Be₃Zn₅S₈ (P3m1, trigonal); DFT (PBEsol); bulk modulus B0 84 GPa
LiInSSe (I2₁2₁2₁, orthorhombic); HSE06 hybrid DFT; calculated E_gap 2.91 eV
Be₄SeO₃ (P-43m, cubic); WC (remark: doubtful: it includes the strain energy of another functional's geometry); enthalpy of mixing ΔH_mix from the F-43m end members BeSe and BeO 419.4 meV atom⁻¹
SrPt2Zn3 (P6/mmm); MS-PBEl; mean density of states in a window of roughly ±0.2 eV centred on EF 0.340 states/eV per atom
titanium orthosilicate (I4₁/a, tetragonal), fixed ZrSiO₄ cell; HISS; calculated E_gap 4.55 eV
L10 TiGa; r2SCAN meta-GGA; mean density of states in a window of roughly ±0.2 eV centred on EF 0.622 states/eV per atom; avg. Fermi velocity vF 4.674 10⁵ m/s
BaSnN₂ (I-42d, tetragonal); PBEsol+D3(BJ); atomic volume 17.6 Å³ per atom
SiC (P3m1), +1.5% biaxial strain in the (11-20) plane; HSE06 hybrid DFT (remark: without LO-TO splitting); highest phonon wavenumber at q = 0 (without LO–TO splitting) 926 cm^-1; vs experiment: unstrained SiC (3-layer polytype, F-43m): highest zone-centre phonon = 795 cm⁻¹ (Raman)
InGa2B2As5 (R3m), at 3 GPa; HSE06 hybrid DFT; calculated minimum direct band gap 0.286 eV
Cs₄AgAuPAs (Cm, monoclinic); optB88-vdW; mh* (harmonic average over directions) 0.957 mₑ
Ba2HoSbO6 (Fm-3m), -4.5% biaxial strain in the (001) plane; DFT (PBEsol) (remark: not the ground state); largest single-site spin moment (m_max) 3.843 Bohr magnetons; average in-plane normal stress (+ tensile, − compressive) -18.80 GPa
MgSnSe2 (P-3m1); PET-OMAD-S (machine-learned potential); formation energy -0.79 eV/atom
LaCo₂Ga₂B (P4/mmm, tetragonal); r²SCAN+SOC; net spin moment 0.29 Bohr magnetons per atom
CaScCu₂Ga₂ (P-3m1, trigonal); N12; min. optical phonon freq. at Γ (imag. as negative) 103.9 cm^-1
VRuSb (F-43m, cubic), fixed VFeSb cell; DFT (PBEsol); longitudinal wave speed cL in a polycrystal 6.324 km/s; transverse sound velocity vt of the polycrystalline aggregate 2.462 km/s; Debye temperature derived from elastic moduli 332.5 K
strontium metatantalate (C2/m, monoclinic); DFT (PBEsol); min. optical phonon freq. at Γ (imag. as negative) 102.5 cm^-1; direction-averaged lattice contribution to the thermal conductivity at 300 K 6.522 W/(m·K); mean κ_lat of the monoisotopic crystal at T = 300 K 6.532 W/(m·K)